DFT results

ordered ZnS0.25Se0.75 in P3m1, trigonal, (11-20) slab, film thickness 7.9 Å | GGA-PBEsol | calculated smallest direct gap: 2.293 eV
Ta2VRu5 in Pbam, neutral V vacancy, 32-atom cell, from the pure elements | PET-MAD-S 1.6 (machine-learned potential) | energy of formation: 3.33 eV
Ta-Ti-Nb compound TaTiNb16 in C2/m, monoclinic | GGA-PBEsol | average distance d_avg from Ta to the 8 nearest atoms: 2.834 angstrom | average distance d_avg from Ti to the 8 nearest atoms: 2.837 angstrom
YNiAl2 in Cmmm, (100) surface, 4.2 Å film | HSE | work function φ: 3.74 eV
ordered In0.8Ga0.2N in Imm2, orthorhombic, (100) slab, film thickness 5.2 Å | HSE | calculated smallest direct gap: 1.509 eV; vs measured: In0.8Ga0.2N (alloy, P63mc): band gap = 0.98 eV (film, 10 K, photoluminescence)
NpSeO5 in P21/m, monoclinic, two-dimensional structure, 2-layer slab | EV93 (remark: doubtful: the result may owe much to the strain of another method's geometry) | conduction band minimum below the vacuum level: 5.41 eV
Nb-Rh-Au compound NbRhAu in I4mm, tetragonal, (110) slab, film thickness 7.1 Å | GGA-PBEsol | work function φ: 4.86 eV
FeAlGe (iron aluminum germanide) in P42/mmc, tetragonal, substitutional copper on the iron site, 1 out of 8 | r2SCAN+rVV10 | mean density of states in a window of roughly ±0.4 eV centred on EF: 0.523 states/eV per atom
TaSn3S8 (tantalum tin sulfide) in C2/m, monoclinic, two-dimensional structure, 1L | r²SCAN | mean density of states in a window of roughly ±0.2 eV centred on EF: 0.140 states/eV per atom
MgLaAgSi2 (magnesium lanthanum silver silicide) in I-4m2, tetragonal | PET-OMAD-S (machine-learned potential) | bulk modulus K: 79 GPa
ZrCrB (zirconium chromium boride) in P4/nmm, tetragonal, (001) slab, film thickness 13.4 Å | LDA (VWN) (remark: doubtful: it includes the strain energy of another functional's geometry) | surface energy: 2.07 J/m^2
Sc2Rh4Cu2B in I4/mmm, neutral Sc-on-Cu antisite, 36-atom cell | HSE | mean density of states in a window of roughly ±0.4 eV centred on EF: 0.176 states/eV per atom
AgRhGeS4 in Imma, orthorhombic, substitutional phosphorus on the sulfur site (next to 1 Ag, 1 Ge and 2 Rh), 1 out of 16 | GGA-PBEsol | calculated width of the largest electronic gap close to EF: 0.489 eV | calculated HOMO-LUMO gap: 0.000 eV
Hf-Zr-Ga compound HfZr2Ga2 in P4/mbm, tetragonal, (100) slab, film thickness 7.2 Å | r2SCAN+SOC | mean density of states in a window of roughly ±0.2 eV centred on EF: 1.276 states/eV per atom
NbVO5 (niobium vanadium oxide) in P4/nmm, tetragonal, neutral vanadium vacancy, 28-atom supercell | GGA-PBEsol (remark: doubtful) | calculated width of the largest electronic gap close to EF: 0.898 eV
CrSb3S8 in R-3m, rhombohedral, neutral sulfur vacancy (next to 3 Sb), 24-atom supercell | HSE | mean density of states in a window of roughly ±0.4 eV centred on EF: 0.227 states/eV per atom | spin polarization near the Fermi level: 9.17 % | net spin magnetization integrated over the cell: 3.017 μB | max. atomic spin moment ms: 2.780 μB